Simulation summary

LiSi$_{2}$N$_{3}$ in P3$_{1}$, #144 by GW (G₀W₀@r2SCAN) => theoretical bandgap 7.44 eV; vs experimental value: LiSi2N3 (Cmc21): band gap = 6.4 eV (powder)
Ti2PtBe in Pmmn by r²SCAN => theoretical bandgap 0.00 eV
Ca$_{3}$MgHf$_{3}$ZrO$_{12}$ in P4$_{1}$, #76 by G0W0 with spin-orbit coupling => theoretical bandgap 6.74 eV
Y$_{2}$O$_{2}$(O$_{2}$) in P2$_{1}$/c, #14 by G0W0 with spin-orbit coupling => theoretical bandgap 6.40 eV
HfZr2O3 in P-62m by r²SCAN => theoretical bandgap 0.00 eV
ThCuSn in P6$_{3}$/mmc, #194 by r2SCAN+rVV10 => theoretical bandgap 0.00 eV
Mn$_{3}$CoNi$_{2}$ in P4/mmm, #123 by r²SCAN => theoretical bandgap 0.00 eV
α-NaFeO2-type SrHfN$_{2}$ by HSE => theoretical bandgap 1.18 eV
Ruddlesden-Popper dibarium stannate in I4/mmm, #139 by DD-r2SCANH with spin-orbit coupling => theoretical bandgap 5.54 eV
PdHfO$_{4}$ in Pnc2, #30 by HSE => theoretical bandgap 2.07 eV
Ca$_{2}$PbTiO$_{6}$ in P2$_{1}$/c, #14 by r²SCAN => theoretical bandgap 2.35 eV
SrLa$_{4}$AcGa$_{5}$HfO$_{18}$ in P3, #143 by r²SCAN => theoretical bandgap 4.49 eV